Simulation summary

formula & space group & measured & method & result \\
\hline
MgZnF4 & I41/a & - & r²SCAN+rVV10 & net spin moment 0.0 μ_B/atom \\
Ba$_{2}$OS & R-3m, no. 166 & - & DFT-r2SCAN & density 5.03 g/cm³; formation energy ΔE$_{cp}$ relative to the most competing phases 87 meV atom⁻¹; cohesive energy of the solid 4.97 eV atom⁻¹ \\
AgHgSbSe$_{4}$ & I-4, no. 82 & - & r²SCAN+rVV10 & calculated smallest direct gap 0.25 eV \\
hexagonal gadolinia & P-3m1, no. 164 & - & r²SCAN+rVV10 & maximum atomic magnetic moment μ$_{max}$ 6.83 μ_B; net magnetization 0.00 T; E(lowest non-FM order) − E(FM) -5 meV per magnetic atom \\
CaSn$_{2}$As$_{2}$ & R-3m, no. 166 & - & r²SCAN+rVV10 & calculated band gap 0.0 eV \\
AgCr$_{2}$Te$_{3}$I & Ima2, no. 46 & - & r²SCAN fit to orders, mean field & mean-field T$_{C}$ from exchange constants fitted to the energies of magnetic configurations 451 K \\
K$_{2}$Li$_{2}$GeS$_{4}$ & C222, no. 21 & - & DFT-HSE06 & calculated band gap 3.3 eV \\
Sr4Co3O9 & P1 & - & the learned potential PET-OMATPES, at its own relaxed structure and not DFT's & volume after relaxation with a machine learning potential 12.76 Å3/atom; MLIP formation energy (MLIP-relaxed structures) -2.188 eV atom⁻¹; machine-learned force field energy above the hull of competing phases at MLFF-optimised geometries -3 meV atom⁻¹ \\
LuRhGe & Pnma & volume = 17.73 Å³/atom (diffraction) & DFT-r2SCAN & volume 18 Å3/atom \\
KY$_{2}$SbSe$_{2}$ & P-3m1, no. 164 & - & DFT-r2SCAN & volume 30 Å3/atom \\
ClF·HF & P2$_{1}$, no. 4 & - & r²SCAN+D4 & volume 19 Å3/atom \\
ordered Mg$_{0.25}$Zn$_{0.75}$S & P-43m, no. 215 & Mg0.25Zn0.75S (alloy, P63mc): band gap = 3.95 eV (film, 300 K, optical transmission) & DD-RSH-CAM with spin-orbit coupling & calculated band gap 4.3 eV \\